DFT results

Crystal	Space group	Method	a-axis lattice constant [Å]	Length of lattice vector b [Å]	Length of lattice vector c [Å]	experiment
orthorhombic CrC6O6 (hexacarbonylchromium)	Pnma, no. 62	r2SCAN0	11.657	11.027	6.295	a = 11.769, b = 11.092, c = 6.332 Å (diffraction, on the paper's own axes)